PtNiCu2 (Cm, monoclinic) by SevenNet-0 (machine-learned potential) → cell volume per atom 12.7 Å³/atom
MnP-type palladium monosilicide by DFT (PBE) → cell volume per atom 15.0 Å³/atom; vs lab value: volume 14.65 Å³/atom (diffraction)
Na4BaN2 (I4_1/amd, tetragonal), under an applied pressure of 6 GPa by PW91 → calculated band gap 0.00 eV
Si2P2O (Cmc2_1, orthorhombic) by DFT (PBEsol) → cell volume per atom 18.0 Å³/atom
lanthanum lutetium oxide (I4/mcm, tetragonal) by SevenNet-0 (machine-learned potential) (remark: without LO-TO splitting) → highest-frequency Γ mode without LO–TO splitting 740 cm-1
alpha-cobalt, (0001) biaxial strain, ε = -4.5% by MEAM (force field) → cell volume per atom 10.4 Å³/atom; vs lab value: unstrained Co (P63/mmc): volume 11.07 Å³/atom (diffraction)
Ca6As2Cl3Br3 (P4mm, tetragonal) by SevenNet-0 (machine-learned potential) → cell volume per atom 28.9 Å³/atom
SnGeSi2O8 (P3, trigonal) by revTPSS → calculated minimum direct band gap 3.789 eV
Zn2PCl (P3m1, trigonal) by PBEsol+D3(BJ) → E_form -0.38 eV/atom
Co3NiSi4 (R3), +1% biaxial strain in the (11-20) plane by GFN1-xTB (tight binding) → cell volume per atom 11.8 Å³/atom
cubic perovskite SrNbO3 (Pm-3m, cubic) by DFT (PBEsol) → E_form -2.95 eV/atom
La2NiVO6 (P4/mmm) by DFT (PBEsol) (remark: doubtful: it includes the strain energy of another functional's geometry) → E_form -2.63 eV/atom
AuGaSeTe (R3m, rhombohedral) by r2SCAN+D4 (remark: doubtful: it includes the strain energy of another functional's geometry) → E_form -0.14 eV/atom
In3AlPAs3 (R3m, rhombohedral), (0001) biaxial strain, ε = -0.75% by DFT-LDA → harmonic mean of the directional hole effective masses 0.066 m_0, energy relative to the unstrained structure 1.279 meV/atom, average in-plane stress (tensile positive) -1.051 GPa
SnSi3S8 (C2, monoclinic), shear strain of +1.8% between the [010] and [001] directions by r2SCAN meta-GGA (remark: doubtful) → harmonic mean of the directional hole effective masses 1.604 m_0
Pt4Ni4Ge3Sn5 (Pm, monoclinic) by DFT (PBEsol) → cell volume per atom 17.2 Å³/atom
LiInTe2 (P4/mmm) by MACE-MPA-0 (machine-learned potential) → energy relative to the R-3m ordering 50.56 meV/atom
YScInN3 (I4mm, tetragonal), (110) biaxial strain, ε = +4.5% by r2SCAN meta-GGA → calculated band gap 0.76 eV
SnSrHf2O6 (P4/mmm) by SevenNet-0 (machine-learned potential) (remark: without LO-TO splitting) → highest-frequency Γ mode without LO–TO splitting 765 cm-1
MgCu2 (Fd-3m), at 15 GPa by DFT (PBE) → D(E) averaged from about 0.2 eV below to about 0.2 eV above E_F 0.404 states/eV per atom
Cr2Tl (I4/mmm, tetragonal), +1% axial strain in the [001] direction by r2SCAN meta-GGA → softest optical mode frequency at q = 0 (negative if unstable) 121.2 cm-1
La4CdOS6 (P63mc) by HSEsol → calculated band gap 3.29 eV
InBSeF4 (F-43m, cubic) by SevenNet-l3i5 (machine-learned potential) → softest optical mode frequency at q = 0 (negative if unstable) -81.55 cm-1
In2SeS (P-6m2) by PET-OMAD-S+D3(BJ) (machine-learned potential) → B_0 37 GPa
In3GaAs2Sb2 (R3m, rhombohedral) by PET-OMAD-S (machine-learned potential) → E_form -0.13 eV/atom
CdHgZn3Te5 (Cm, monoclinic), +3% axial strain in the [001] direction by PBE+D4 → harmonic mean of the directional hole effective masses 0.109 m_0, energy relative to the unstrained structure 2.822 meV/atom, uniaxial tensile stress (negative in compression) 1.008 GPa
Bi3V3N8 (Pm), -0.8% uniaxial strain along [100] by DFT (PBEsol) → calculated minimum direct band gap 0.729 eV
CdZnSSe (P3m1, trigonal) by rSCAN → m_e* 0.14 m_0
Cs2O (R-3m) by PBE+D3 (remark: doubtful: it relaxed to a cell whose proportions differ from the given one's by over 8%) → harmonic mean of the directional hole effective masses 2.117 m_0
InTe, sheet by DFT (PBEsol) → calculated band gap 1.13 eV
NaSb (P4/mmm), on the lattice of NaPb by MACE-MPA-0 (machine-learned potential) → elastic constant C44 7.25 GPa, Poisson's ratio from the Hill-averaged bulk and shear moduli 0.265, longitudinal sound speed in the polycrystalline material 2.993 km/s, S-wave velocity of the polycrystalline material 1.691 km/s, Debye temperature Θ_D from the average sound velocity 181.9 K
WGeSi (I4mm, tetragonal), (100) biaxial strain, ε = +1.5% by PBE+SOC → D(E) averaged from about 0.2 eV below to about 0.2 eV above E_F 0.200 states/eV per atom, Fermi-surface average of v_F 4.509 10⁵ m/s